Computed values

compound  space group  functional  remark  highest-frequency Γ mode without LO–TO splitting [1/cm]  measured
Pt3RuSiGe3  Pm, monoclinic  PET-OMat-S (machine-learned potential)  without LO-TO splitting  361  -
cubic cadmium(II) fluoride  -  PBE+D3  without LO-TO splitting  295  highest zone-centre phonon = 315 cm⁻¹ (300 K, Raman scattering)
RuCoSi4  P4/mmm  r²SCAN  without LO-TO splitting  389  -
PdCd3  Pm-3m, cubic  GGA-PBEsol  without LO-TO splitting  159  -